Calculated properties

Crystal & Space group & System & Theory & Result & experiment \\
\hline
LuCoIrGe2 & I-4m2 & - & rev-vdW-DF2 & average volume per atom 16 Å3/atom & - \\
ZnZr & P$\bar{3}$m1 & - & TM & electronic DOS in a window of about ±0.2 eV centered on the Fermi energy 0.802 states/eV per atom; ⟨v$_F$⟩ 3.286 10⁵ m/s & - \\
RuNO2F6 & Cmmm & at 3 GPa & HSE06+D3(BJ) & largest on-site spin moment 1.871 μ_B & - \\
aluminium nitride & - & -2.25% biaxial strain in the (11-20) plane & WC & theoretical electronic band gap 4.3 eV & unstrained AlN (wurtzite, P63mc): band gap 6.2 eV (298 K) \\
Pt$_3$SSe$_4$Te & Cm & - & rVV10 & G$_H$ 30.34 GPa; polycrystalline Young's modulus (Hill) 76.91 GPa; highest phonon frequency at q = 0 for the cell used in the calculation 257.7 cm⁻¹; E$_{mix}$ (ref. Pt$_3$Se$_4$Te$_2$ and Pt$_3$Se$_4$S$_2$, both C2/m) 5.398 meV per atom; ν (Hill average) 0.268; longitudinal acoustic velocity (polycrystalline average) 3.291 km/s & - \\
SSe$_2$Sn$_5$Te$_2$ & R3m & - & DFT-PBEsol & average volume per atom 28 Å3/atom & - \\
ordered Ga$_{0.875}$Al$_{0.125}$ & P$\bar{6}$m2 & - & DFT-PBEsol & theoretical electronic band gap 0.0 eV & - \\
chalcopyrite ZnGeP2 & I-42d & - & PET-OMat-S+D3(BJ) (machine-learned potential) & average volume per atom 20 Å3/atom & volume 20.05 Å³/atom (diffraction) \\